r²SCAN predicts that Na2WO4 (sodium wolframate) (space group R-3, rhombohedral) has a static dielectric constant of 4. In experiments on Na2WO4 (Fd-3m), the static permittivity is 5.7 (ceramic, microwave frequency, cold sintered, optimized sintering and heat treatment).

MS-B86bl predicts that neutral antisite tin on the silicon sublattice (Sn_Si) (next to 3 Si and 1 Sn) in Si5C2Sn3 (space group Cm, monoclinic) (cell size N_atoms = 30) has a density of states within about 0.4 eV of the Fermi level of 0.192 states/eV per atom.

r²SCAN predicts that neutral antisite tantalum on the lithium sublattice (Ta_Li) in Na2LiTaS4 (space group P-42m, tetragonal) (32-atom host supercell, chemical potentials taken from the elemental phases) has a formation energy of 2.6 eV.

LDA predicts that sodium at the selenium position (Na_Se) (site 2 of 2) in gamma-indium(II) selenide (1 in every 14 substituted) has a calculated widest gap near the Fermi level of 0.670 eV and a calculated gap between filled and empty levels of 0.000 eV. When undoped InSe (γ, R3m) is measured, the band gap is 1.25 eV (single crystal, 298 K, PL peak energy, exfoliated multilayer flake about 20 nm thick, photoluminescence).

PBEsol gives tungsten at the tantalum position (W_Ta) (14-fold site) in Ta6MnAl6 (space group R-3m, rhombohedral) (1 in every 24 substituted) (remark: not the ground state) a substitution energy of 0.3 eV.

LAK predicts that the neutral aluminum self-interstitial (Al_i) in Al8PAs5Sb2 (space group Pm, monoclinic) (48-atom host supercell, chemical potentials taken from the elemental phases) (remark: doubtful: it includes the strain energy of another functional's geometry) has a formation energy of 3.8 eV.

PBEsol predicts that AlSb (aluminium antimonide) (space group P42/mnm, tetragonal) has a volume of 31 Å³ per atom. In experiments on AlSb (F-43m), the volume is 28.86 Å³/atom (diffraction).

MACE-MPA-0 (machine-learned potential) gives a neutral missing barium atom (V_Ba) in BaCoSi (space group P4/nmm, tetragonal) (24-atom host supercell, chemical potentials taken from the elemental phases) a formation energy of 1.7 eV.